According to rVV10, Pt3TeSOSe3 [Cm, no. 8] has an energy of formation of -0.34 eV per atom. At the RPA@r2SCAN level, nickelous oxide [R-3m, no. 166] (remark: doubtful: it includes the strain energy of another functional's geometry) shows an energy of formation of -1.11 eV per atom. In experiments on NiO (R-3m), the formation enthalpy is -239.7 kJ/mol (powder, 298 K, experimental value from Kubaschewski's thermochemical tables).